Computed values

We ran revPBE+D3(BJ) on the neutral point defect V_Cd in a sheet of CdF2 (36 atoms per supercell) and found that its workfunction is 8.72 eV.
We ran PBE+D3(BJ) on a sheet of 2H-TaS2 (1 layer thick) and found that its workfunction is 5.92 eV. Experimentally, TaS2 (P63/mmc) has a work function of 5.6 eV.
We ran PBEsol on D022 ZrAl3(100) surface (t_film = 7.9 Å) and found that its workfunction is 4.24 eV. As measured, ZrAl3 (phase not stated) has a work function of 3.31 eV (1400 K, approximate).
When ordered Zr0.5Ti0.5N(100) surface (C2/m, #12) (t_film = 6.7 Å) is calculated with PBE, the workfunction is 2.53 eV.